Relaxed structures from a DFT study of Mn on Ga's site in GaSb (F-43m)

They can include metastable forms, forms that only their symmetry keeps from distorting, and reference structures, such as a clean host or a free molecule. Many lattices were held, and may come from another functional.

A supercell with the defect (31 Ga, 1 Mn and 32 Sb atoms, charge -1, net moment 5 μB), relaxed in r2SCAN:
64
Lattice="0 12.2716 0 -12.2716 0 0 0 0 12.2716" pbc="T T T"
Ga -9.204 3.067 0.031
Ga -6.138 6.135 0.001
Ga 0.001 6.134 0.001
Ga -3.07 9.203 0.032
Ga -6.137 12.269 0.001
Sb -10.73 1.543 1.542
Sb -4.59 1.53 1.53
Sb -7.661 4.612 1.535
Sb -1.53 4.589 1.53
Sb -10.74 7.683 1.531
Sb -4.611 7.66 1.534
Sb -7.681 10.74 1.532
Sb -1.545 10.729 1.545
Ga -9.204 0.03 3.068
Ga -12.242 3.068 3.069
Ga -6.131 3.062 3.062
Ga -9.21 6.141 3.063
Ga -3.063 6.13 3.062
Ga -6.14 9.208 3.064
Ga -0.031 9.204 3.069
Ga -3.069 12.242 3.07
Sb -7.661 1.536 4.609
Sb -1.529 1.53 4.591
Sb -10.737 4.613 4.611
Sb -4.598 4.599 4.599
Sb -7.67 7.671 4.6
Sb -1.534 7.661 4.609
Sb -10.739 10.74 4.59
Sb -4.61 10.739 4.612
Ga -6.138 0 6.136
Ga -9.21 3.063 6.141
Ga -3.062 3.062 6.132
Ga -6.135 6.134 6.136
Ga -0.002 6.136 6.136
Ga -9.209 9.207 6.132
Ga -3.063 9.209 6.141
Ga 0.001 12.269 6.137
Sb -10.74 1.531 7.681
Sb -4.611 1.535 7.66
Sb -7.671 4.6 7.671
Sb -1.534 4.612 7.661
Sb -10.737 7.661 7.661
Sb -4.599 7.672 7.671
Sb -7.66 10.737 7.66
Sb -1.53 10.741 7.682
Ga -3.07 0.03 9.203
Ga -6.141 3.062 9.21
Ga -0.031 3.068 9.203
Ga -9.21 6.13 9.208
Ga -3.063 6.142 9.211
Ga -12.241 9.202 9.204
Ga -6.131 9.208 9.209
Ga -9.203 12.241 9.203
Sb -7.681 1.531 10.741
Sb -1.544 1.545 10.727
Sb -10.74 4.59 10.74
Sb -4.61 4.612 10.737
Sb -7.661 7.66 10.735
Sb -1.53 7.683 10.742
Sb -10.725 10.727 10.727
Sb -4.59 10.741 10.74
Ga -3.07 3.068 12.242
Ga -9.202 9.202 12.242
Mn -0.003 12.266 12.269

A supercell with the defect (107 Ga, 1 Mn and 108 Sb atoms, charge -1, net moment 5 μB), relaxed in r2SCAN:
216
Lattice="0 18.4074 0 -18.4074 0 0 0 0 18.4074" pbc="T T T"
Ga -12.282 0 0
Ga -6.125 0 0
Mn 0 0 0
Ga -15.337 3.07 0.032
Ga -9.203 3.067 0
Ga -12.263 6.144 0.002
Ga 0 6.126 0
Ga -15.341 9.204 0
Ga -9.203 9.204 0
Ga -3.066 9.204 0
Ga -6.143 12.264 0.002
Ga 0 12.282 0
Ga -9.203 15.341 0
Ga -3.069 15.338 0.032
Sb -16.862 1.546 1.547
Sb -10.74 1.533 1.534
Sb -4.587 1.531 1.532
Sb -13.792 4.615 1.534
Sb -7.668 4.6 1.534
Sb -1.531 4.586 1.532
Sb -16.875 7.667 1.534
Sb -10.734 7.674 1.536
Sb -4.601 7.668 1.534
Sb -13.807 10.739 1.534
Sb -7.674 10.733 1.536
Sb -1.534 10.739 1.534
Sb -16.877 13.82 1.532
Sb -10.74 13.806 1.534
Sb -4.616 13.791 1.534
Sb -13.821 16.876 1.532
Sb -7.668 16.874 1.534
Sb -1.547 16.861 1.547
Ga -15.337 0.033 3.069
Ga -9.203 0 3.066
Ga -18.375 3.07 3.069
Ga -12.271 3.07 3.069
Ga -6.126 3.06 3.059
Ga -15.337 6.136 3.069
Ga -9.201 6.134 3.067
Ga -3.059 6.127 3.059
Ga -12.273 9.206 3.067
Ga -6.134 9.202 3.067
Ga 0 9.204 3.066
Ga -15.347 12.281 3.059
Ga -9.205 12.274 3.067
Ga -3.07 12.272 3.069
Ga -12.28 15.348 3.059
Ga -6.135 15.338 3.069
Ga -0.032 15.338 3.069
Ga -3.069 18.375 3.069
Sb -13.792 1.534 4.616
Sb -7.668 1.534 4.601
Sb -1.531 1.531 4.587
Sb -16.874 4.615 4.616
Sb -10.736 4.602 4.603
Sb -4.6 4.599 4.6
Sb -13.805 7.671 4.603
Sb -7.669 7.668 4.602
Sb -1.534 7.668 4.601
Sb -16.874 10.739 4.601
Sb -10.739 10.738 4.602
Sb -4.603 10.735 4.603
Sb -13.808 13.808 4.6
Sb -7.672 13.804 4.603
Sb -1.534 13.791 4.616
Sb -16.877 16.876 4.587
Sb -10.74 16.873 4.601
Sb -4.616 16.873 4.616
Ga -12.263 0.002 6.143
Ga -6.143 -0.002 6.143
Ga 0 0 6.125
Ga -15.337 3.07 6.135
Ga -9.201 3.068 6.134
Ga -3.059 3.06 6.126
Ga -18.405 6.144 6.143
Ga -12.272 6.136 6.135
Ga -6.133 6.133 6.133
Ga -15.34 9.206 6.134
Ga -9.203 9.204 6.134
Ga -3.067 9.202 6.134
Ga -12.274 12.275 6.133
Ga -6.135 12.272 6.135
Ga -0.002 12.264 6.143
Ga -15.347 15.348 6.126
Ga -9.205 15.34 6.134
Ga -3.07 15.338 6.135
Sb -16.875 1.533 7.668
Sb -10.734 1.535 7.675
Sb -4.601 1.534 7.669
Sb -13.805 4.602 7.672
Sb -7.669 4.601 7.669
Sb -1.534 4.6 7.669
Sb -16.872 7.674 7.675
Sb -10.738 7.669 7.67
Sb -4.602 7.668 7.669
Sb -13.806 10.738 7.669
Sb -7.67 10.737 7.67
Sb -1.536 10.733 7.675
Sb -16.874 13.806 7.669
Sb -10.739 13.805 7.669
Sb -4.603 13.804 7.672
Sb -13.807 16.873 7.669
Sb -7.674 16.871 7.675
Sb -1.534 16.874 7.668
Ga -15.341 0 9.203
Ga -9.203 0 9.203
Ga -3.066 0 9.203
Ga -12.273 3.068 9.205
Ga -6.134 3.068 9.201
Ga 0 3.067 9.203
Ga -15.34 6.134 9.205
Ga -9.203 6.135 9.203
Ga -3.067 6.134 9.201
Ga -12.273 9.204 9.203
Ga -6.134 9.204 9.203
Ga 0 9.204 9.203
Ga -15.34 12.274 9.201
Ga -9.203 12.273 9.203
Ga -3.067 12.274 9.205
Ga -12.273 15.34 9.201
Ga -6.134 15.34 9.205
Ga 0 15.341 9.203
Sb -13.807 1.534 10.74
Sb -7.674 1.535 10.734
Sb -1.534 1.533 10.74
Sb -16.874 4.6 10.74
Sb -10.739 4.601 10.739
Sb -4.603 4.602 10.736
Sb -13.806 7.668 10.739
Sb -7.67 7.669 10.738
Sb -1.536 7.674 10.734
Sb -16.872 10.733 10.734
Sb -10.738 10.737 10.738
Sb -4.602 10.738 10.739
Sb -13.805 13.804 10.736
Sb -7.669 13.805 10.739
Sb -1.534 13.806 10.74
Sb -16.875 16.874 10.74
Sb -10.734 16.871 10.734
Sb -4.601 16.873 10.74
Ga -12.263 -0.002 12.263
Ga -6.143 0.002 12.263
Ga 0 0 12.282
Ga -15.347 3.06 12.28
Ga -9.205 3.068 12.273
Ga -3.07 3.07 12.271
Ga -12.274 6.133 12.274
Ga -6.135 6.136 12.271
Ga -0.002 6.144 12.263
Ga -15.34 9.202 12.273
Ga -9.203 9.204 12.272
Ga -3.067 9.206 12.273
Ga -18.405 12.264 12.263
Ga -12.272 12.272 12.271
Ga -6.133 12.275 12.274
Ga -15.337 15.338 12.271
Ga -9.201 15.34 12.273
Ga -3.059 15.348 12.28
Sb -16.877 1.531 13.821
Sb -10.74 1.534 13.807
Sb -4.616 1.534 13.792
Sb -13.808 4.599 13.808
Sb -7.672 4.602 13.805
Sb -1.534 4.615 13.792
Sb -16.874 7.668 13.807
Sb -10.739 7.668 13.806
Sb -4.603 7.671 13.805
Sb -13.805 10.735 13.805
Sb -7.669 10.738 13.806
Sb -1.534 10.739 13.807
Sb -16.874 13.791 13.792
Sb -10.736 13.804 13.805
Sb -4.6 13.808 13.808
Sb -13.792 16.873 13.792
Sb -7.668 16.873 13.807
Sb -1.531 16.876 13.821
Ga -9.203 0 15.341
Ga -3.069 0.033 15.337
Ga -12.28 3.06 15.347
Ga -6.135 3.07 15.337
Ga -0.032 3.07 15.337
Ga -15.347 6.127 15.347
Ga -9.205 6.134 15.34
Ga -3.07 6.136 15.337
Ga -12.273 9.202 15.34
Ga -6.134 9.206 15.34
Ga 0 9.204 15.341
Ga -15.337 12.272 15.337
Ga -9.201 12.274 15.34
Ga -3.059 12.281 15.347
Ga -18.375 15.338 15.337
Ga -12.271 15.338 15.337
Ga -6.126 15.348 15.347
Ga -15.337 18.375 15.337
Sb -13.821 1.531 16.877
Sb -7.668 1.533 16.875
Sb -1.547 1.546 16.862
Sb -16.877 4.586 16.877
Sb -10.74 4.6 16.874
Sb -4.616 4.615 16.874
Sb -13.807 7.668 16.874
Sb -7.674 7.674 16.872
Sb -1.534 7.667 16.875
Sb -16.875 10.739 16.875
Sb -10.734 10.733 16.872
Sb -4.601 10.739 16.874
Sb -13.792 13.791 16.874
Sb -7.668 13.806 16.874
Sb -1.531 13.82 16.877
Sb -16.862 16.861 16.862
Sb -10.74 16.874 16.875
Sb -4.587 16.876 16.877
Ga -3.069 3.07 18.375
Ga -6.143 6.144 18.405
Ga -12.263 12.264 18.405
Ga -15.337 15.338 18.375

A supercell with the defect (31 Ga, 1 Mn and 32 Sb atoms, charge -1, net moment 5 μB), relaxed in HSE06 with r2SCAN's correction to the forces for the k-mesh:
64
Lattice="0 12.2056 0 -12.2056 0 0 0 0 12.2056" pbc="T T T"
Ga -6.103 0 0
Mn 0 0 0
Ga -9.15 3.055 0.027
Ga -6.103 6.103 0
Ga 0 6.103 0
Ga -3.056 9.15 0.027
Sb -4.568 1.524 1.524
Sb -7.619 4.587 1.525
Sb -1.524 4.568 1.524
Sb -10.682 7.638 1.524
Sb -4.586 7.619 1.525
Sb -7.637 10.682 1.524
Sb -10.653 1.553 1.552
Sb -1.552 10.654 1.552
Ga -6.1 3.047 3.047
Ga -9.159 6.106 3.047
Ga -3.047 6.1 3.047
Ga -6.106 9.158 3.047
Ga -9.15 0.027 3.056
Ga -12.179 3.055 3.056
Ga -0.027 9.15 3.056
Ga -3.056 12.178 3.056
Sb -7.619 1.526 4.586
Sb -1.524 1.524 4.568
Sb -10.68 4.587 4.586
Sb -4.575 4.576 4.575
Sb -7.63 7.63 4.575
Sb -1.525 7.619 4.586
Sb -10.682 10.682 4.568
Sb -4.586 10.68 4.586
Ga -6.103 0 6.103
Ga 0 0 6.103
Ga -9.159 3.047 6.106
Ga -3.047 3.047 6.1
Ga -6.103 6.103 6.103
Ga 0 6.103 6.103
Ga -9.159 9.158 6.1
Ga -3.047 9.158 6.106
Sb -10.682 1.524 7.637
Sb -4.586 1.526 7.619
Sb -7.63 4.576 7.63
Sb -1.525 4.587 7.619
Sb -10.68 7.619 7.619
Sb -4.575 7.63 7.63
Sb -7.619 10.68 7.619
Sb -1.524 10.682 7.637
Ga -3.056 0.027 9.15
Ga -6.106 3.047 9.159
Ga -0.027 3.055 9.15
Ga -9.159 6.1 9.159
Ga -3.047 6.106 9.159
Ga -12.179 9.15 9.15
Ga -6.1 9.158 9.159
Ga -9.15 12.178 9.15
Sb -7.637 1.524 10.682
Sb -1.552 1.553 10.653
Sb -10.682 4.568 10.682
Sb -4.586 4.587 10.68
Sb -7.619 7.619 10.68
Sb -1.524 7.638 10.682
Sb -10.653 10.654 10.653
Sb -4.568 10.682 10.682
Ga -3.056 3.055 12.179
Ga -9.15 9.15 12.179

A supercell with the defect (31 Ga, 1 Mn and 32 Sb atoms, charge -1, net moment 5 μB), relaxed in PBEsol with r2SCAN's correction to the forces for the k-mesh:
64
Lattice="0 12.2541 0 -12.2541 0 0 0 0 12.2541" pbc="T T T"
Ga -6.127 0 0
Mn 0 0 0
Ga -9.198 3.056 0.029
Ga -6.127 6.127 0
Ga 0 6.127 0
Ga -3.057 9.198 0.029
Sb -10.74 1.514 1.514
Sb -4.583 1.529 1.529
Sb -7.654 4.6 1.531
Sb -1.529 4.583 1.529
Sb -10.725 7.671 1.529
Sb -4.599 7.655 1.531
Sb -7.671 10.725 1.529
Sb -1.513 10.741 1.514
Ga -9.198 0.029 3.057
Ga -12.225 3.056 3.057
Ga -6.123 3.058 3.059
Ga -9.196 6.131 3.059
Ga -3.059 6.123 3.059
Ga -6.131 9.195 3.059
Ga -0.03 9.198 3.057
Ga -3.057 12.225 3.057
Sb -7.654 1.531 4.599
Sb -1.529 1.529 4.583
Sb -10.723 4.6 4.599
Sb -4.593 4.594 4.593
Sb -7.66 7.661 4.593
Sb -1.531 7.655 4.599
Sb -10.725 10.725 4.583
Sb -4.599 10.723 4.599
Ga -6.127 0 6.127
Ga 0 0 6.127
Ga -9.196 3.058 6.131
Ga -3.059 3.058 6.123
Ga -6.127 6.127 6.127
Ga 0 6.127 6.127
Ga -9.196 9.195 6.123
Ga -3.059 9.195 6.131
Sb -10.725 1.529 7.671
Sb -4.599 1.531 7.654
Sb -7.66 4.594 7.66
Sb -1.531 4.6 7.654
Sb -10.723 7.655 7.654
Sb -4.593 7.661 7.66
Sb -7.654 10.723 7.654
Sb -1.529 10.725 7.671
Ga -3.057 0.029 9.198
Ga -6.131 3.058 9.196
Ga -0.03 3.056 9.198
Ga -9.196 6.123 9.196
Ga -3.059 6.131 9.196
Ga -12.225 9.198 9.198
Ga -6.123 9.195 9.196
Ga -9.198 12.225 9.198
Sb -7.671 1.529 10.725
Sb -1.513 1.514 10.74
Sb -10.725 4.583 10.725
Sb -4.599 4.6 10.723
Sb -7.654 7.655 10.723
Sb -1.529 7.671 10.725
Sb -10.74 10.741 10.74
Sb -4.583 10.725 10.725
Ga -3.057 3.056 12.225
Ga -9.198 9.198 12.225
